Computed values

wurtzite AlN with Sr on 4.17% of the cation sites and Ge on 4.17% of the cation sites, stress-free, one quasi-random Al44Sr2Ge2N48 cell / r²SCAN (remark: not checked against measurements) / lattice parameter a 3.142 angstrom / cell length c 5.036 angstrom
cubic hafnium dodecaboride (Fm-3m) / r²SCAN / lattice parameter a 7.372 angstrom; vs experimental value: a = 7.377 Å
layered hexagonal (held flat) AlN with Y on 50% of the cation sites, stress-free, one quasi-random Al24Y24N48 cell / r²SCAN (remark: not checked against measurements) / lattice parameter a 3.646 angstrom / cell length c 4.711 angstrom
hexagonal ScAuSi (P-6m2) / r²SCAN / lattice parameter a 4.222 angstrom / cell length c 6.870 angstrom; vs experimental value: a = 4.212 Å (single crystal, single-crystal diffractometry)
Heusler Rh2CuSn / GGA-PBEsol / lattice parameter a 6.1275 angstrom; vs experimental value: a = 6.146 Å (L21 Heusler, powder, 298 K)
cation-codoped polar orthorhombic Hf0.5Zr0.5O2 containing Ga (6.25% of cation sites) and Ta (6.25% of cation sites), fully relaxed Hf14Zr14Ga2Ta2O64 supercell, one special quasi-random structure / GGA-PBEsol (remark: not checked against measurements) / lattice parameter a 5.245 angstrom / cell length b 5.007 angstrom / cell length c 5.040 angstrom
polar o-ZrO2 with 3.12% of the cations replaced by Mg and 1.56% of the O sites left vacant as compensation, (111) film, -2% biaxial strain, one Zr31MgO63 SQS / r2SCAN+rVV10 (remark: not checked against measurements) / lattice parameter a 5.217 angstrom / cell length b 5.032 angstrom / cell length c 5.060 angstrom
wurtzite Al0.83Sc0.17N with La on 2.08% of the cation sites, stress-free, one quasi-random Al39Sc8LaN48 cell / HSE (remark: not checked against measurements) / lattice parameter a 3.196 angstrom / cell length c 5.034 angstrom
Heusler Ni2ZrAl / RPBE (remark: the lattice has imaginary phonons at 295 K in one or more functionals) / lattice parameter a 6.176 angstrom; vs experimental value: a = 6.123 Å (Cu2MnAl type)
L10 PdZn (P4/mmm) / r²SCAN / lattice parameter a 2.884 angstrom / cell length c 3.349 angstrom; vs experimental value: a = 2.899, c = 3.346 Å (diffraction)
perovskite modification of PbHfO3, space group R3c, zero stress, pseudocubic axes with a ≤ b ≤ c / GGA-PBEsol / lattice parameter a 4.120 angstrom / unit-cell dimension b 4.120 angstrom / unit-cell dimension c 4.120 angstrom / Vf.u. 69.93 Å3
polar o-ZrO2 with 6.25% of the cations replaced by Fe and 1.56% of the O sites left vacant as compensation, fully relaxed Zr30Fe2O63 supercell, one special quasi-random structure / r2SCAN+rVV10 (remark: not checked against measurements) / lattice parameter a 5.258 angstrom / cell length b 5.048 angstrom / cell length c 5.082 angstrom
vacancy-compensated Si-doped zinc-blende Al0.67Sc0.33N (Si on 18.8% and vacancies on 6.25% of cation sites), fully relaxed Al20Sc16Si9N48 supercell, one special quasi-random structure / r2SCAN+rVV10 (remark: not checked against measurements) / lattice parameter a 4.491 angstrom
polar o-Hf0.5Zr0.5O2 with 6.25% of the cations replaced by Er and 1.56% of the O sites left vacant as compensation, (111) film, -2% biaxial strain, one Hf15Zr15Er2O63 SQS / GGA-PBEsol (remark: not checked against measurements) / lattice parameter a 5.201 angstrom / cell length b 5.016 angstrom / cell length c 5.063 angstrom
wurtzite Al0.75Sc0.25N alloyed with Gd at 8.33% of the cation sites, fully relaxed Al32Sc12Gd4N48 supercell, one special quasi-random structure / r²SCAN (remark: not checked against measurements) / lattice parameter a 3.288 angstrom / cell length c 5.066 angstrom
polar orthorhombic (Pca21) HfO2 with 75% Zr on the cation sites, the dopants filling adjacent cation planes in turn, normal to the a axis, supercell of Zr24Hf8O64, σij = 0 for all components / r2SCAN+rVV10 / lattice parameter a 5.261 angstrom / cell length b 5.050 angstrom / cell length c 5.072 angstrom